DFT results

DFT-PBEsol predicts that Cu2ScAlO4 (P-3m1) has a stiffness matrix element C33 of 476.5 GPa and a stiffness matrix element C44 of 25.91 GPa. DFT (r2SCAN) gives B4 MgSe a stiffness matrix element C33 of 76.93 GPa, a stiffness matrix element C44 of 16.25 GPa, a VRH Poisson's ratio of 0.345, an aggregate compressional wave velocity VP of 4.743 km s⁻¹, a polycrystalline shear wave velocity of 2.309 km s⁻¹ and a Debye characteristic temperature from elastic data of 260.1 K. DFT-PBEsol predicts that MgBeSe2 (R-3m) has a stiffness matrix element C33 of 165.5 GPa and a stiffness matrix element C44 of 48.68 GPa. DFT-PBE predicts that InScO3 (R32) has a stiffness matrix element C33 of 225.2 GPa, a stiffness matrix element C44 of 66.27 GPa, a VRH Poisson's ratio of 0.319, an aggregate compressional wave velocity VP of 6.807 km s⁻¹, a polycrystalline shear wave velocity of 3.507 km s⁻¹ and a Debye characteristic temperature from elastic data of 501.8 K. DFT-PBEsol gives InGaAlAs3 (P3m1) a stiffness matrix element C33 of 129.5 GPa, a stiffness matrix element C44 of 30.81 GPa, a VRH Poisson's ratio of 0.271, a Vickers hardness (empirical model) of 5.281 GPa, an aggregate compressional wave velocity VP of 4.755 km s⁻¹ and a polycrystalline shear wave velocity of 2.667 km s⁻¹. PBE+D3(BJ) gives NbF5 (I4/m) (on the lattice of BiF5) a stiffness matrix element C33 of 122.4 GPa, a stiffness matrix element C44 of 12.75 GPa and a VRH Poisson's ratio of 0.128. DFT-PBE gives KYS2 (R-3m) a stiffness matrix element C33 of 72.42 GPa, a stiffness matrix element C44 of 24.94 GPa, a VRH Poisson's ratio of 0.235, an aggregate compressional wave velocity VP of 5.140 km s⁻¹, a polycrystalline shear wave velocity of 3.024 km s⁻¹ and a Debye characteristic temperature from elastic data of 336.0 K. DFT-PBEsol predicts that InScN2 (P3m1) has a stiffness matrix element C33 of 158.5 GPa and a stiffness matrix element C44 of 48.48 GPa. DFT-PBEsol predicts that rutile ZnF2 (P42/mnm) has a stiffness matrix element C33 of 198.1 GPa, a stiffness matrix element C44 of 34.67 GPa, a VRH Poisson's ratio of 0.354, an aggregate compressional wave velocity VP of 5.664 km s⁻¹, a polycrystalline shear wave velocity of 2.695 km s⁻¹ and a Debye characteristic temperature from elastic data of 398.6 K. In experiments on it, the C33 is 192.2 GPa, the C44 is 39.5 GPa, the Poisson's ratio is 0.334 (rutile, 296 K, Hill average from single-crystal elastic constants, ultrasonic pulse), the longitudinal speed of sound is 5.643 km/s (rutile, 296 K, isotropic Hill average from single-crystal elastic constants, ultrasonic pulse), the transverse speed of sound is 2.82 km/s (rutile, 296 K, isotropic Hill average from single-crystal elastic constants, ultrasonic pulse) and the Debye temperature is 416.9 K (rutile, 298 K, from elastic constants, Hill average of single-crystal constants). DFT-PBEsol predicts that GaAlP2 (P3m1) has a stiffness matrix element C33 of 180.6 GPa and a stiffness matrix element C44 of 38.59 GPa. DFT (LDA) gives BaCa2As2 (P-3m1) a stiffness matrix element C33 of 54.27 GPa and a stiffness matrix element C44 of 32.33 GPa. DFT-PBE predicts that Sc2O2Se (I4/mmm) has a stiffness matrix element C33 of 170.9 GPa, a stiffness matrix element C44 of 2.59 GPa and a reciprocal of the direction-averaged inverse hole effective mass of 0.490 mₑ. DFT-PBE predicts that InAlN2 (P3m1) has a stiffness matrix element C33 of 316.3 GPa and a stiffness matrix element C44 of 61.67 GPa. PBE+D3(BJ) predicts that In2S3 (R-3m) has a stiffness matrix element C33 of 42.11 GPa, a stiffness matrix element C44 of 15.75 GPa and a VRH Poisson's ratio of 0.260. DFT-PBE predicts that B2Te5 (I4/m) has a stiffness matrix element C33 of 101.1 GPa, a stiffness matrix element C44 of 15.54 GPa, a VRH Poisson's ratio of 0.135, an aggregate compressional wave velocity VP of 2.910 km s⁻¹, a polycrystalline shear wave velocity of 1.891 km s⁻¹ and a Debye characteristic temperature from elastic data of 201.7 K. DFT-PBEsol predicts that LuAlN2 (P4/mmm) (on the lattice of ScAlN2) has a stiffness matrix element C33 of 657.3 GPa and a stiffness matrix element C44 of 189.7 GPa.